Calculated properties

MACE-MPA-0 (machine-learned potential) run on Ru3ScZr2 in Immm, #71 (remark: without LO-TO splitting) finished: highest-frequency Γ mode without LO–TO splitting = 239 1/cm
r2SCAN run on Zr8Ru3Zn in P4/mmm (remark: without LO-TO splitting) finished: highest-frequency Γ mode without LO–TO splitting = 244 1/cm
MACE-MPA-0 (machine-learned potential) run on Al6InZnCo8 in Fmmm, #69 (remark: without LO-TO splitting) finished: highest-frequency Γ mode without LO–TO splitting = 358 1/cm
MACE-MPA-0 (machine-learned potential) run on Cd3HfRh8 in P3m1 (remark: without LO-TO splitting) finished: highest-frequency Γ mode without LO–TO splitting = 277 1/cm
PBEsol run on Zr2Y2S7 in Fd-3m, #227 (remark: without LO-TO splitting) finished: highest-frequency Γ mode without LO–TO splitting = 406 1/cm
MACE-MPA-0 (machine-learned potential) run on NiRu5Si6 in C2/m, #12 (remark: without LO-TO splitting) finished: highest-frequency Γ mode without LO–TO splitting = 386 1/cm
r2SCAN run on ZnFe3 in Fm-3m, #225 (remark: without LO-TO splitting) finished: highest-frequency Γ mode without LO–TO splitting = 283 1/cm
PET-OMat-S (machine-learned potential) run on Pd3CaGe in Imma, #74 (remark: without LO-TO splitting) finished: highest-frequency Γ mode without LO–TO splitting = 278 1/cm
PBEsol run on LuLaSi2 in Amm2, #38 (remark: without LO-TO splitting) finished: highest-frequency Γ mode without LO–TO splitting = 347 1/cm
PET-OMAD-S+D3(BJ) (machine-learned potential) run on VNb2TaN4 in Pmm2, #25, +1% biaxial strain in the (001) plane (remark: without LO-TO splitting) finished: highest-frequency Γ mode without LO–TO splitting = 648 1/cm
PET-OMat-S (machine-learned potential) run on Al2Cu2PtIrTi2 in P-4m2, #115 (remark: without LO-TO splitting) finished: highest-frequency Γ mode without LO–TO splitting = 329 1/cm
PET-OMat-S (machine-learned potential) run on NiCr5Se8 in P2/m, #10 (remark: without LO-TO splitting) finished: highest-frequency Γ mode without LO–TO splitting = 266 1/cm
PBEsol run on antifluorite magnesium silicide, +2.4% uniaxial strain along [111] (remark: without LO-TO splitting) finished: highest-frequency Γ mode without LO–TO splitting = 284 1/cm; vs expt.: unstrained Mg2Si (Fm-3m): highest zone-centre phonon 267 cm⁻¹ (at 300 K)
PET-OMAD-S (machine-learned potential) run on Ga6AsP5 in R3, #146 (remark: without LO-TO splitting) finished: highest-frequency Γ mode without LO–TO splitting = 364 1/cm
PBEsol run on ZrSiSe4 in I41/amd, #141 (remark: without LO-TO splitting) finished: highest-frequency Γ mode without LO–TO splitting = 459 1/cm
MACE-MPA-0 (machine-learned potential) run on LaCuAl4Ge2 in R-3m (remark: without LO-TO splitting) finished: highest-frequency Γ mode without LO–TO splitting = 279 1/cm